Computed values

r²SCAN predicts that B2 Rh1 Tc1 Y1 (space group Fdd2) has a net magnetization of 0.0 μB/atom. r²SCAN gives Ge1 Lu1 Zr1 (space group I4/mmm) a formation energy per atom of -0.7 eV/atom. the Bethe-Salpeter equation (on r²SCAN's bands) gives Ca1 Li2 O8 S2 (space group C2/c) (gap: G0W0) a S1 exciton binding energy (BSE) of 1.290 eV, an energy of the first bright exciton relative to the lowest singlet exciton of 606 meV, an energy spacing from the lowest singlet exciton (S1) to the first nondark one of 213 meV and a singlet–triplet exchange splitting of the lowest exciton of 243.9 meV. r²SCAN+rVV10 predicts that O4 Sn1 Ti1 (space group Pc) has an average volume per atom of 11 Å³/atom. r²SCAN predicts that NaBH4 (space group P42/nmc) has an optical dielectric constant calculated with r2SCAN of 2.50. r²SCAN predicts that Pd1 Sn3 (space group Cmce) (treated as non-magnetic) has a calculated electronic band gap of 0.0 eV. r²SCAN predicts that Al2 Pd1 Rh1 (space group Fm-3m) has an average volume per atom of 14 Å³/atom. r²SCAN gives C1b MgAgAs an average volume per atom of 21 Å³/atom. In the lab, it shows a volume of 20.25 Å³/atom (diffraction).